Computed values

Formula	Space group	Case	observed	Functional	Remark	Result
3C-SiC	F-43m	+2.4% uniaxial strain along [110], other dimensions held	unstrained SiC (3C, F-43m): electron mass 0.32 m_e (conductivity)	rSCAN	doubtful: differences from other cells or methods may come from unequal k-meshes, smearings or other settings	electron effective mass 0.30 mₑ
c-BP	-	-3% biaxial strain in the (001) plane	unstrained BP (F-43m): band gap 2.0 eV (300 K)	GW (G₀W₀@PBE)	-	calculated energy band gap 1.50 eV